First-principles data

Q: What does PBEsol give for orthorhombic HfTa$_{2}$NbO$_{8}$ in Imm2 (-1% uniaxial strain parallel to [010])?
A: The near-Fermi-level density of states (DOS, window half-width ≈ 0.4 eV) is 0.380 states/eV per atom, the strain energy E$_{s}$ is 1.400 meV atom⁻¹ and the uniaxial stress σ (positive in tension) is -3.784 GPa.

Q: What does PBEsol give for KInTe2 in I4/mcm?
A: The harmonic mean of the directional hole effective masses is 0.573 mₑ.

Q: What does HSE06@PBE give for monoclinic Mg$_{2}$CdZnS$_{4}$ in Pm ((010) biaxial strain, ε = +1.5%)?
A: The calculated minimum direct band gap is 3.006 eV.

Q: What does optB88-vdW give for Hg2AsBr in P3m1?
A: The calculated energy band gap is 0.00 eV.

Task: estimate the PET-OMAD-S+D3(BJ) (machine-learned potential) result for orthorhombic MgZnSnSe$_{4}$ in Ama2.
Answer: bulk modulus K 35 GPa

Q: What does HSE06@PBE give for alumotantite (aluminum tantalate) ((100) biaxial strain, ε = -3%) (remark: doubtful: the k-points may have missed a band edge, or a crossing of bands)?
A: The calculated energy band gap is 5.30 eV.

Task: estimate the PBE result for monoclinic ordered Cd$_{0.25}$Zn$_{0.75}$O in Pm ((001) biaxial strain, ε = +3%).
Answer: volume 13.8 Å³ per atom

Task: estimate the PBEsol result for Pt2Mo-type VNi$_{2}$ in Immm (-1% uniaxial strain parallel to [010]).
Answer: volume 11.0 Å³ per atom
Experiment gives unstrained VNi2 (Immm) a volume of 11.57 Å³/atom (diffraction).

Task: estimate the MS2 result for monoclinic Ge$_{8}$Si$_{7}$C in Cm.
Answer: volume 19.9 Å³ per atom

Q: What does LDA give for L12 Ni3Ge in Pm-3m (remark: doubtful)?
A: The near-Fermi-level density of states (DOS, window half-width ≈ 0.2 eV) is 0.458 states/eV per atom.

Task: estimate the PBEsol result for MgSn3O4 in Amm2 (on the lattice of MgCd3O4) (remark: doubtful: the cells may differ in a second way, such as a distortion that only some of them made, so their differences needn't come from the stated change).
Answer: calculated minimum direct band gap 0.219 eV

Q: What does PET-OMat-S (machine-learned potential) give for hexagonal Laves phase TiFe$_{2}$ ((0001) biaxial strain, ε = -2.4%)?
A: The strain energy E$_{s}$ is 10.94 meV atom⁻¹ and the average of the two in-plane principal stresses (tension taken as positive) is -6.085 GPa.

Task: estimate the HSE06 result for β-manganese dioxide ((001)-plane biaxial strain: +2.4%, cell clamped out of plane).
Answer: magnetic moment 0.00 μB per atom

Q: What does r2SCAN+D3(BJ) give for rhombohedral PbSnI$_{6}$ in R3 (-1.6% uniaxial strain parallel to [11$\bar{2}$0])?
A: The length of lattice vector a is 7.635 Å, the unit-cell edge length c is 20.21 Å, the ρ is 5.369 g/cc, the average nearest-neighbor distance is 2.929 Å, the shortest bond length from I to its first coordination sphere is 2.884 Å and the longest I–neighbour distance in the first coordination sphere is 3.243 Å.

Q: What does SevenNet-l3i5 (machine-learned potential) give for triclinic MgCdZnO$_{3}$ in P1 (P1 chemical order, 69% hetero-pairs)?
A: The bulk modulus K is 110 GPa.

Task: estimate the PBEsol result for trigonal CsTlTiBr$_{6}$ in P3m1.
Answer: bulk modulus K 10 GPa